| Compound | Symmetry | expt. | Method | Result |
|---|---|---|---|---|
| NaPbBr2Cl | Cmcm, No. 63 | - | r2SCAN+rVV10 | energy spacing of the two uppermost valence bands 0.00 eV |
| ScCoNiSi2 | I-4m2, No. 119 | - | DFT-HSE06 | calculated band-gap energy 0.00 eV |
| Rh2CrGe | I4/mmm, No. 139 | - | DFT-r2SCAN | free-carrier plasma energy without interband screening 2.57 eV; smallest principal Drude plasma energy ħω_p 2.13 eV; first (lowest) plasmon energy 14.90 eV; solar absorptance at zero transmittance 41 %; daylight transmittance of a 10 nm film 10 %; width of the energy range where the principal components of Re ε differ in sign 0.00 eV |
| IrH7F12 | C2/m | - | DFT-HSE06 | calculated minimum direct band gap 2.04 eV |
| TaWB2 | Pmc21 | Ta0.5W0.5B (alloy, Cmcm): bulk modulus 337 GPa (radial X-ray diffraction in a diamond-anvil cell) | DFT-r2SCAN | G 202 GPa; modulus of elasticity in tension 502 GPa; Poisson's coefficient ν 0.25; calculated density 14.9 g/cc; bulk modulus B 329 GPa; universal anisotropy index A^U 0.17 |
| ZnGa2 | I4/mmm | - | DFT-r2SCAN | Zn 3d orbital occupancy per atom 10; Zn 3d-band center vs. EF (occupied states) -7.79 eV; Ga 4s orbital occupancy per atom 1.3; Ga 4s-band center vs. EF (occupied states) -5.57 eV; Ga 4p orbital occupancy per atom 2.2; Ga 4p-band center vs. EF (occupied states) -4.42 eV |
| Ba2PdPtBi4 | Amm2, No. 38 | - | r2SCAN+rVV10 | C11 87.7 GPa; C12 41.0 GPa; C13 49.2 GPa; C22 73.4 GPa; C23 40.0 GPa; C33 93.4 GPa |
| Sc3RhIn2AlGe2 | Amm2, No. 38 | - | DFT-r2SCAN | real part of the dielectric function at 633 nm 11; imaginary part of the relative permittivity at 633 nm 19 |